Computed values

Formula  Symmetry  System  Theory  Remark  Result  lab value
SnGe$_2$Si$_{13}$  Cm  neutral Ge monovacancy (V$_\text{Ge}$) (next to 1 Ge and 3 Si), 32-atom simulation cell  r2SCAN  doubtful: the cell, or its vacuum, may be too small for this result  computed largest E$_g$ near the Fermi energy 0.288 eV; computed energy gap between occupied and unoccupied states 0.288 eV  -
Rb2ReFCl5  I4mm  neutral Rb vacancy, 36-atom cell  HSE06  -  computed largest E$_g$ near the Fermi energy 2.155 eV; computed energy gap between occupied and unoccupied states 0.000 eV; total spin magnetic moment of the cell 11 μ_B; maximum local spin moment 1.569 μ_B  -
lithia  Pnma  Pd atom occupying a Li lattice site (Pd$_\text{Li}$) (3-fold site), Pd doping level: 12.5%  DD-r2SCANH  -  computed largest E$_g$ near the Fermi energy 3.398 eV; computed energy gap between occupied and unoccupied states 3.398 eV; total spin magnetic moment of the cell 1 μ_B; maximum local spin moment 0.787 μ_B  undoped Li2O (Fm-3m): band gap = 8.0 eV
rhombohedral BaBiO3  R-3  -  HSE06  -  computed largest E$_g$ near the Fermi energy 1.058 eV; computed energy gap between occupied and unoccupied states 1.058 eV  -
copper(II) tungstate  P2$_1$/c  -  r2SCAN  not the ground state  computed largest E$_g$ near the Fermi energy 0.401 eV; computed energy gap between occupied and unoccupied states 0.401 eV  CuWO4 (P-1): band gap = 2.3 eV
BaSrGeO$_4$  P2$_1$/m  neutral interstitial O (O$_\text{i}$), 28-atom simulation cell  PBEsol+D3  -  computed largest E$_g$ near the Fermi energy 3.156 eV; computed energy gap between occupied and unoccupied states 3.156 eV  -
K4CdBr6  R-3c  -  DSH  -  computed largest E$_g$ near the Fermi energy 6.353 eV; computed energy gap between occupied and unoccupied states 6.353 eV  -
HfGe2SiO8  Pm  Ag substituting for Si, 1 in 4  HSE06  -  computed largest E$_g$ near the Fermi energy 1.818 eV; computed energy gap between occupied and unoccupied states 1.662 eV; total spin magnetic moment of the cell 1 μ_B; maximum local spin moment 0.293 μ_B  -
Hf$_2$S$_3$Te  -  As atom occupying a Te lattice site (As$_\text{Te}$) in a sheet, 1 in every 6 substituted  HSE06  -  computed largest E$_g$ near the Fermi energy 0.460 eV; computed energy gap between occupied and unoccupied states 0.000 eV  -
Cs$_2$SeF$_2$Cl$_4$  I4/mmm  Br atom occupying a Cl lattice site (Br$_\text{Cl}$), 1 in every 16 substituted  DD-r2SCANH  -  computed largest E$_g$ near the Fermi energy 5.076 eV; computed energy gap between occupied and unoccupied states 5.076 eV  -
Cd8SSeTe6  Cm, No. 8  neutral antisite Cd on the Te sublattice (site 6 of 6), 32-atom supercell  r2SCAN0+SOC  -  computed largest E$_g$ near the Fermi energy 0.798 eV; computed energy gap between occupied and unoccupied states 0.798 eV  -
1T-tin(IV) selenide  P$\bar{3}$m1  -  r2SCAN50  -  computed largest E$_g$ near the Fermi energy 3.372 eV; computed energy gap between occupied and unoccupied states 3.372 eV  band gap = 1.03 eV (n-type)